DFT results

* ScHf₃Ti₂ (#38): OFR2 formation energy 0.0 eV/atom
* B₄P₂NSb (#115): PBEsol formation energy 0.1 eV/atom
* AuBiS2 (R-3m), -0.75% biaxial strain in the (0001) plane: PBEsol lowest optical phonon at the zone centre (negative if imaginary) 42.96 cm⁻¹, mean electronic relative permittivity 10.02, long-wavelength refractive index (mean over directions) 3.165
* Al4AsSb3 (P3m1): PBEsol elastic constant C33 117.8 GPa, elastic constant C44 24.00 GPa, Poisson's ratio (Hill average) 0.277, Vickers hardness (empirical estimate) 4.492 GPa, longitudinal speed of sound in a polycrystal 4.829 km/s, transverse speed of sound in a polycrystal 2.683 km/s
* chalcopyrite-type ZnSnP₂, under biaxial strain of +0.8% in the (100) plane: r2SCAN lattice constant c 11.42 Å, density 4.482 g/cm³, mean distance to the nearest neighbour 2.422 Å, shortest distance from Sn to its first shell of neighbours 2.527 Å, longest distance from Sn to its first shell of neighbours 2.528 Å, strain normal to the (100) plane -0.778 %; vs experiment: unstrained ZnSnP2 (I-42d): a = 5.658, c = 11.29 Å (powder XRD); unstrained ZnSnP2 (chalcopyrite, I-42d): density = 4.53 g/cm³ (from lattice constants)
* CsK₂ScP₂O₈ (#164): HSE06 volume 15 Å³/atom; vs experiment: volume = 14.72 Å³/atom (293 K, diffraction)
* CaPdGe (#194): r2SCAN+SOC volume 21 Å³/atom
* PtIn₄ (#221): HSE06 (remark: doubtful: it includes the strain energy of another functional's geometry) formation energy -0.2 eV/atom
* InGa5PAs5 (Pmm2), on the lattice of InGa5PSb5: r2SCAN mean distance to the nearest neighbour 2.622 Å, mean distance from the As site to its 4 nearest neighbours 2.652 Å
* Gd2O2S (P-3m1), on the lattice of Er2O2S: r2SCAN net magnetic moment 2.8 μB/atom
* Sr₂AgMg (#38): LDA density of states within about 0.2 eV of the Fermi level 0.693 states/eV per atom, mean Fermi velocity 4.196 10⁵ m/s
* LaBiGa₂O₆ (#146): HSE06 computed band gap 4.4 eV
* PbCdSe₂ (#166), uniaxial [0001] strain of +2%: PBEsol (remark: without LO-TO splitting) highest zone-center phonon frequency 151 cm-1
* ordered Sn₀.₂₅Si₀.₇₅ (#160): GFN1-xTB (tight binding) volume 24 Å³/atom
* MgCdZn3O5 (Imm2): PET-MAD-S 1.6 (machine-learned potential) bulk modulus 133 GPa
* β-Al₂TiO₅, under biaxial strain of -0.75% in the (100) plane: r2SCAN energy relative to the unstrained cell 1.063 meV/atom, mean in-plane stress, positive in tension -2.271 GPa